{"compound": "SnAgScS4", "space_group": "Imma, orthorhombic", "system": "Al on the Sn site, sublattice concentration 1/4", "method": "HSE06", "calculated widest DOS gap near the Fermi level E_F [eV]": 1.042}
{"compound": "GdAl2Si2", "space_group": "P-3m1", "measured": "volume = 20.26 Å³/atom (diffraction)", "method": "PBEsol", "volume [A^3/atom]": 19.8}
{"compound": "Fe4Rh5Zn", "space_group": "P4/mmm", "method": "HSE06", "DOS near E_F (about ±0.2 eV) [states/eV per atom]": 0.242, "electron spin polarization in an energy window around E_F [%]": -36.53, "largest atomic spin magnetic moment [μB]": 3.721}
{"compound": "Sc5Si2Te", "space_group": "Fmmm, orthorhombic", "system": "Se on the Te site, sublattice concentration 1/4", "method": "r²SCAN", "substitutional energy [eV]": -0.29}
{"compound": "SnCdAg2Te3Se", "space_group": "Cm, monoclinic", "method": "PET-OMat-S+D3(BJ) (machine-learned potential)", "enthalpy of formation [eV atom⁻¹]": -0.17}
{"compound": "NaGeF2Br", "space_group": "P21/m, monoclinic", "method": "PBEsol", "remark": "doubtful: it relaxed to a cell whose proportions differ from the given one's by over 8%", "volume [A^3/atom]": 18.7}
{"compound": "Ni3Fe2Mn5", "space_group": "P4/mmm, tetragonal", "method": "PBEsol", "wavenumber of the lowest-lying optical phonon at the Brillouin zone centre (negative if imaginary) [1/cm]": 93.19}
{"compound": "AcLi3AsP", "space_group": "C2/m, monoclinic", "method": "PBEsol", "bulk modulus B [GPa]": 54}